Computed values

| Crystal | Space group | System | Method | Remark | Result | expt. |
|---|---|---|---|---|---|---|
| (0001)-oriented CoFe6 surface | No. 166 | 17.0 Å thick | r²SCAN | - | density of states within about 0.2 eV of the Fermi level 0.586 states/eV per atom; spin polarisation near the Fermi level -52.87 %; largest spin moment on one atom 3.033 μB | - |
| Ba3ZrRu2O9 | P63/mmc | - | r²SCAN | - | energy of formation -2.56 eV per atom | - |
| CoPtW | No. 44 | neutral W on the Pt site, 27-atom supercell, referenced to the pure elements | vdW-DF2 | doubtful: it includes the strain energy of another functional's geometry | defect formation energy 1.16 eV | - |
| RuNi4Al5 | P4/mmm | - | HSE12s | - | density of states within about 0.4 eV of the Fermi level 0.292 states/eV per atom | - |
| Hg2GeTe4 | I-4 | - | HSE | - | calculated widest gap near the Fermi level 0.876 eV; calculated gap between filled and empty levels 0.876 eV | band gap 0.4 eV (polycrystal, Goldsmid-Sharp estimate from the measured Seebeck maximum) |
| Sn2PtS6 | C2/m | sheet, 1 layer | rVV10 | - | energy of formation -0.42 eV per atom | - |
| LaPdGa | P-6m2 | neutral La vacancy, 36-atom cell, from the pure elements | HSE | doubtful: it includes the strain energy of another functional's geometry | defect formation energy 3.98 eV | - |
| CdO6SnW | No. 102 | neutral O vacancy (4-fold site), 36-atom supercell, referenced to the pure elements | LDA | doubtful: it includes the strain energy of another functional's geometry | defect formation energy 4.09 eV | - |
| Hf4SSeZr2 | No. 38 | - | r²SCAN | - | density 10.65 g/cm³; mean distance to the nearest neighbour 2.723 Å; lattice constant a 8.526 Å; lattice constant b 3.616 Å; lattice constant c 10.19 Å; mean distance from S to its 9 nearest neighbours 2.757 Å | - |
| RbUO3 | Pm-3m | Na substituting for Rb, 1 in 8 | HSE | doubtful | calculated widest gap near the Fermi level 3.404 eV | - |
| Hf2CuGe2 | C2/m | - | SevenNet-0 (machine-learned potential) | - | bulk modulus 130 GPa | - |
| CoPb3Zr5 | No. 193 | Cu at the Co position, 1/4 substitution | r²SCAN | - | lattice constant a 8.763 Å; lattice constant c 5.915 Å; mean distance from the doped site to its 6 nearest neighbours 2.686 Å; change in volume per atom 0.378 % | - |
| (11-20)-oriented Co2CuNi surface | No. 160 | 6.2 Å thick | r²SCAN | - | work function 4.46 eV | - |
| Al2La4Zn | No. 166 | - | HSE | - | calculated band gap 0.00 eV | - |
| Au2Ba2Ge3Mg2Si | No. 5 | - | OFR2 | doubtful: it includes the strain energy of another functional's geometry | energy of mixing from BaMgAuSi2 and BaMgAuGe2 in the I-4m2 structure -2.734 meV/atom | - |
| MnMoNbTa | No. 99 | - | r²SCAN | - | volume 15.5 Å³ per atom | - |